Formula & Space group & experiment & Theory & Remark & Result \\
\hline
Co$_{2}$VZr$_{2}$ & Immm & - & r2SCAN & - & volume per atom 15.8 Å³/atom \\
Ti$_{5}$MnTe$_{10}$ & P$\bar{1}$ & - & r²SCAN+rVV10 & - & Fermi-level DOS including spin-orbit effects 0.51 per eV per atom \\
Cu$_{2}$PtFe & I$\bar{4}$m2 & - & r2SCAN & - & Fermi-level DOS including spin-orbit effects 0.48 per eV per atom; SOC-corrected cohesive energy 4.51 eV per atom \\
FeMn$_{3}$Ca$_{2}$Sr$_{2}$O$_{12}$ & Pm & - & HSE06 & - & computed bandgap E$_{g}$ for a single spin orientation 1.71 eV \\
Heusler MnRu$_{2}$Si & - & - & r2SCAN & - & d ln M/d ln V 0.74; inverse volume compressibility 257 GPa \\
SnCdCl$_{4}$ & P2/m & - & r²SCAN+rVV10 shifted to the HSE06 gap & - & static refractive index n(0) 2.01; high-frequency dielectric constant 4.05; RI at 589 nm 2.08; long-wavelength birefringence 0.106; birefringence at a wavelength of 589 nm 0.112; Abbe's number 20 \\
CsInSe2 & C2/c & - & r²SCAN+rVV10 & - & elastic stiffness constant C$_{46}$ 0.0 GPa \\
Ba$_{5}$As$_{2}$OS & Cmc2$_{1}$ & - & r²SCAN+rVV10 & - & average Ba Bader charge 1.34 e; average As Bader charge -1.89 e; average O Bader charge -1.45 e; average S Bader charge -1.45 e \\
URbCl$_{4}$ & C2/c & - & r²SCAN+U & - & volume per atom 32.3 Å³/atom \\
CrWHf & Imma & - & r2SCAN & - & Im ε$_{inter}$ at ħω = 0.5 eV 25; Im ε$_{inter}$ at ħω = 0.75 eV 37; Im ε$_{inter}$ at ħω = 1 eV 37; Im ε$_{inter}$ at ħω = 1.25 eV 39; Im ε$_{inter}$ at ħω = 1.5 eV 46; Im ε$_{inter}$ at ħω = 2 eV 39 \\
AuCoCaP & P4/nmm & - & r2SCAN & metallic, and in good metals electrons carry most of the heat & ratio of bulk to shear moduli (K/G) 2.32; speed of sound (longitudinal) 4.26 km s⁻¹; shear wave velocity 2.23 km s⁻¹; Debye sound velocity v$_{D}$ 2.49 km s⁻¹; Debye temp. 283 K; lower limit of lattice thermal conductivity 0.70 W/m·K \\
Mo$_{3}$NaS$_{3}$ & P6$_{3}$/m & - & r2SCAN & - & average Bader volume of Na 10.4 Å^3; average Bader volume of Mo 14.1 Å^3; average Bader volume of S 27.9 Å^3 \\
La7Ir2Te2 & Imm2 & - & r2SCAN & - & D$_{calc}$ 7.69 g/cm^3 \\
FeSb2 & I4/mcm & FeSb2 (orthorhombic marcasite-type, Pnnm): bulk modulus 84 GPa (high-pressure compression experiment) & r2SCAN & - & bulk modulus K 79 GPa \\
CaRh2Cu4 & I4/mmm & - & r2SCAN & - & computed bandgap 0.00 eV \\
Cs3I2Cl & P-3m1 & - & r²SCAN+rVV10 & - & shortest Cs–Cl distance 3.51 angstrom; shortest Cs–I distance 3.81 angstrom \\